Simulation summary

crystal; symmetry; case; method; remark; result; experiment
AgAu2Pb; Cmc21; -2.25% biaxial strain in the (100) plane; N12; doubtful; near-Fermi-level density of states (DOS, window half-width ≈ 0.2 eV) 0.391 states/eV per atom; -
Sc4C; No. 64; -; SevenNet-0 (machine-learned potential); -; heat of formation -0.38 eV per atom; -
ordered NiGe0.5Si0.5; No. 129; -; DFT-PBEsol; -; heat of formation -0.39 eV per atom; -
SnCoCuS4; No. 74; -; BEEF-vdW; doubtful; effective mass of electrons 0.62 m0; -
Cu4Si2TeSe5; Cm; -; r²SCAN+D4; -; calculated VBM–CBM gap 0.17 eV; -
Ir4Hf3Si4; No. 71; -; SevenNet-l3i5 (machine-learned potential); without LO-TO splitting; highest phonon wavenumber at q = 0 (without LO–TO splitting) 427 1/cm; -
Pd4Cd3Al; I4/mmm; -; DFT-r2SCAN; -; near-Fermi-level density of states (DOS, window half-width ≈ 0.2 eV) 0.363 states/eV per atom; -
Ga4B3N7; No. 146; -; MACE-MPA-0 (machine-learned potential); -; lowest optical-branch frequency at the BZ center (negative for an imaginary mode) 164.2 1/cm; -
GaRh6Zr; No. 123; -; DFT-r2SCAN; -; near-Fermi-level density of states (DOS, window half-width ≈ 0.2 eV) 0.743 states/eV per atom; -
carbon dioxide (CO2); No. 136; -; HSE06+D3; -; calculated min. direct gap 8.735 eV; -
Hg2ZnS3; P-3m1; -; DFT-PBEsol; -; calculated VBM–CBM gap 0.00 eV; -
InNi2U; No. 225; -; DFT-PBEsol; -; volume per atom 16.2 Å^3/atom; -
C14H8AuAs6O2; No. 2; pressurized to 3 GPa; rVV10; -; near-Fermi-level density of states (DOS, window half-width ≈ 0.4 eV) 0.120 states/eV per atom; -
fcc Xe; Fm-3m; -; rSCAN; -; m_h* (harmonic average over directions) 1.514 m0; -
C6Cl6; P21/c; -; r²SCAN+D3(BJ); -; effective mass of electrons 0.87 m0; -
copper gallium sulfide (CuGaS2); No. 160; -; DFT-PBEsol; -; volume per atom 18.8 Å^3/atom; CuGaS2 (I-42d): volume = 18.72 Å³/atom (diffraction)